DFT results

- tetragonal CuIn₂AsTe₂ (I-4m2, No. 119): r²SCAN formation energy -0.4 eV per atom
- 3R-AgInO₂, biaxially strained by +1.6% in the (11-20) plane: r²SCAN volume 15 Å³ per atom; vs expt.: unstrained AgInO2 (R-3m): volume 14.63 Å³/atom (diffraction)